Simulation summary

compound; symmetry; system; functional; remark; result; measured
fluorite uranium(IV) oxide; -; -; r2SCAN+D3; -; "elastic constant C33 376 GPa; elastic constant C44 68.7 GPa; elastic constant C66 68.7 GPa"; C44 = 59.7 GPa (experiment of Fritz)
M'-YTaO4; P2/c; -; r2SCAN+D4; -; volume 12.2 Å³/atom; volume = 12.22 Å³/atom (diffraction)
zircon-type neodymium orthovanadate; -; -; r2SCAN0; -; volume 14.3 Å³/atom; volume = 14.39 Å³/atom (diffraction)
zincblende indium(III) phosphide; No. 216; -; vdW-DF2; -; TO phonon at Γ 263 cm⁻¹; zone-centre TO phonon = 304 cm⁻¹ (300 K, Raman)
Cs3Bi2I6Cl3; No. 164; -; optB86b-vdW; -; "lattice constant a 8.226 Å; lattice constant c 9.953 Å"; a = 8.244, c = 10.034 Å (trigonal layered <111> halide perovskite, 300 K, synchrotron powder XRD refinement)
Pb2VO2(SeO3)2Cl; No. 4; -; r2SCAN+rVV10, corrected for spin-orbit coupling; -; formation energy -1.47 eV/atom; -
MgO; Fm-3m; -; vdW-DF2; -; "isotropic shear modulus 115 GPa; isotropic Young's modulus 274 GPa; isotropic Poisson's ratio 0.189; elastic constant C11 255 GPa; elastic constant C12 92.5 GPa; elastic constant C13 92.5 GPa"; shear modulus = 130.3 GPa (periclase, 298 K), Young's modulus = 310 GPa (ceramic, typical value), Poisson's ratio = 0.18 (295 K, Voigt-Reuss-Hill average of measured elastic constants), C11 = 286 GPa (single crystal, 293 K, ultrasonic), C12 = 92 GPa (cubic, single crystal, 298 K)
BaHgS2 (barium mercury sulfide); No. 26; on the r2SCAN+rVV10 structure; G0W0 from r2SCAN; -; theoretical least direct gap 2.37 eV; -
intermetallic PrNi5; No. 191; -; revTPSS; 4f moments left out; net magnetic moment 0.26 μB/atom; -
uranium disilicide (USi2); No. 141; -; r2SCAN+D3; -; spin moment of U 2.09 μB; -
infinite-layer LaNiO2; -; -; BLYP; -; "lattice constant a 4.021 Å; lattice constant c 3.436 Å"; a = 3.958, c = 3.363 Å (infinite-layer tetragonal, 300 K, powder XRD)
Ag6Mo10O33 (silver molybdenum oxide); No. 2; -; r²SCAN; -; "lattice constant a 7.527 Å; lattice constant b 8.180 Å; lattice constant c 11.269 Å; cell angle α 83.68 degrees; cell angle β 77.36 degrees; cell angle γ 74.75 degrees"; -
LaCuOS; P4/nmm; -; BEEF-vdW; -; theoretical band gap 1.76 eV; band gap = 3.1 eV (ZrCuSiAs type, direct)
B2 TmZn; -; -; vdW-DF2; -; lattice constant a 3.595 Å; a = 3.516 Å (CsCl type, 298 K)
2H-aluminium nitride; -; -; GGA-PBEsol; -; volume 10.5 Å³/atom; volume = 10.43 Å³/atom (diffraction)
C16 Zr2Ni; -; -; MS2; -; net magnetic moment 0.00 μB/atom; -
calcite-type gallium orthoborate; No. 167; on the r2SCAN structure; HSE; -; theoretical band gap 6.25 eV; -
B2 ScAl; -; -; BEEF-vdW, with its ensemble's spread; -; formation energy -0.45 eV/atom; -
NaCl-type lanthanum monosulphide; -; -; r²SCAN; without LO-TO splitting; highest zone-center phonon frequency 258 cm-1; -
antifluorite Na2S; Fm-3m; -; HSE06+D3; -; formation energy -1.27 eV/atom; formation enthalpy = -1.29 eV/atom (cubic, 298 K)
pyrite-type manganese diselenide; -; -; B3LYP; -; spin moment of Mn 4.48 μB; ordered moment = 5 μB (pyrite, for Mn)
hexagonal close-packed thulium; -; -; vdW-DF-cx; -; volume 28.9 Å³/atom; volume = 30.27 Å³/atom (diffraction)
FeSi2; Cmce; -; revPBE; -; "longitudinal speed of sound 8.36 km/s; transverse speed of sound 5.06 km/s; Debye temperature 714 K"; Debye temperature = 630 K (0 K, calorimetric, heat capacity)
cubic perovskite potassium manganese trifluoride; -; -; BEEF-vdW; -; lattice constant a 4.300 Å; a = 4.182 Å (cubic perovskite, X-ray diffraction)